Computed values

TaNa₃I₂F₆ (P3̄)
functional: r²SCAN+rVV10
mean atomic volume: 20.7 A^3/atom

TlGaB₂O₆ (R3̄)
functional: r²SCAN+rVV10
mean atomic volume: 9.9 A^3/atom

Cs2SnO2 (Pnma)
functional: r²SCAN+rVV10
mean atomic volume: 27.7 A^3/atom

CsBiCl6 (R-3)
functional: vdW-DF3-opt2
mean atomic volume: 29.5 A^3/atom

LaB₂N₃ (C222₁)
functional: r²SCAN+rVV10
mean atomic volume: 11.2 A^3/atom

indium oxide fluoride (Fddd)
functional: r²SCAN+rVV10
mean atomic volume: 12.5 A^3/atom
experiment: volume 12.48 Å³/atom (diffraction)

AuPt (Pm)
functional: PBE
mean atomic volume: 16.7 A^3/atom

HfCuCsTe₃ (Cmcm)
functional: r2SCAN
mean atomic volume: 32.6 A^3/atom

B19 CdMg
functional: PBE
mean atomic volume: 21.6 A^3/atom
experiment: volume 21.31 Å³/atom (diffraction)

Ir₂CsSb₂ (I4/mmm)
functional: r2SCAN
mean atomic volume: 28.1 A^3/atom

BaNi12B6 (R-3m)
functional: r2SCAN
mean atomic volume: 10.4 A^3/atom
experiment: volume 10.65 Å³/atom (diffraction)

Li₃SbO₃ (R3̄)
functional: r2SCAN
mean atomic volume: 14.2 A^3/atom

LaTlO₂ (P3̄m1)
functional: r²SCAN+rVV10
mean atomic volume: 19.1 A^3/atom

Ga₂NiZr (I4mm)
functional: r2SCAN
mean atomic volume: 15.3 A^3/atom

HgNiTb (Cmcm)
functional: PBEsol
mean atomic volume: 19.5 A^3/atom

BeSrSi₂N₄ (P6̄2c)
functional: r2SCAN
mean atomic volume: 12.1 A^3/atom

AuCa (P2₁/m)
functional: PBE
mean atomic volume: 25.7 A^3/atom

K₂VO₆P (P2₁2₁2)
functional: r2SCAN
mean atomic volume: 15.6 A^3/atom
experiment: K2VO6P (P21/c): volume 16.20 Å³/atom (296 K, diffraction)

GaZrTe (I4/mmm)
functional: r²SCAN+rVV10
mean atomic volume: 21.4 A^3/atom

lithium hexafluorohafnate (P3̄1m)
functional: r2SCAN
mean atomic volume: 10.9 A^3/atom
experiment: volume 11.06 Å³/atom (293 K, diffraction)

Be3Ga7AlI16 (P1)
functional: r²SCAN+rVV10
mean atomic volume: 35.4 A^3/atom

TlSbO₃ (C2/m)
functional: r²SCAN+rVV10
mean atomic volume: 18.4 A^3/atom
experiment: TlSbO3 (P6322): volume 17.40 Å³/atom (diffraction)

SnZr₂H₃ (P3̄m1)
functional: r2SCAN
mean atomic volume: 12.9 A^3/atom

TaScF₈ (Pm3̄m)
functional: r²SCAN+rVV10
mean atomic volume: 11.0 A^3/atom

CaPbB₂O₆ (R3̄)
functional: r²SCAN+rVV10
mean atomic volume: 11.5 A^3/atom

α-GeSe (Pnma)
functional: r²SCAN+D4
mean atomic volume: 23.9 A^3/atom
experiment: volume 22.57 Å³/atom (diffraction)

NiLaGe (P4/nmm)
functional: r2SCAN
mean atomic volume: 21.0 A^3/atom

InPd₂Dy₅ (I4/mcm)
functional: r2SCAN
mean atomic volume: 25.6 A^3/atom

K2Na8Ba2O7 (P-3m1)
functional: r2SCAN
mean atomic volume: 16.7 A^3/atom

ZrNa₂As₂ (P3̄m1)
functional: r2SCAN
mean atomic volume: 22.9 A^3/atom

Lu3Y3Th2Rh8 (Pm-3m)
functional: r²SCAN+rVV10
mean atomic volume: 19.9 A^3/atom

Sc₂Ba₂O₅ (Ima2)
functional: r2SCAN
mean atomic volume: 16.3 A^3/atom